Simulation summary

Q: What does DFT-HSE06 give for KNaMgH4 (I4mm)?
A: The calculated E_gap is 4.34 eV.

Task: estimate the DFT-r2SCAN result for As3P (#146).
Answer: E_form 0.06 eV atom⁻¹

Q: What does r2SCAN+U give for iron trifluoride (FeF3) (#182)?
A: The V/N is 11.8 A^3/atom.
Experiment gives FeF3 (R-3c) a volume of 12.98 Å³/atom (diffraction).

Q: What does DFT-r2SCAN give for PdRh2TiTe6 (#163)?
A: The max. atomic moment is 0.64 μ_B, the spontaneous magnetization is 0.05 T, the Fermi-level spin polarization magnitude is 14 % and the FM stabilisation energy against the most favourable competing order is 8 meV per magnetic atom.

Q: What does r2SCAN+U give for Rb2FeTiO4 (#70) (remark: the magnetic order is undecided)?
A: The net magnetic moment μ is 0.00 μB per atom.

Task: estimate the DFT-r2SCAN result for Li2NiW2O8 (#2).
Answer: max. atomic moment 1.65 μ_B, spontaneous magnetization 0.00 T and FM stabilisation energy against the most favourable competing order -7 meV per magnetic atom
In the lab, Li2NiW2O8 (P-1) shows an ordered moment of 1.8 μB (triclinic, for Ni, 1.5 K, neutron powder diffraction).

Q: What does DFT-HSE06 give for cadmium antimonide (CdSb) (#61)?
A: The calculated direct gap E_g^dir is 0.81 eV.

Q: What does DFT-PBE give for SmCu2O4 (C2/c)?
A: The V/N is 11.7 A^3/atom.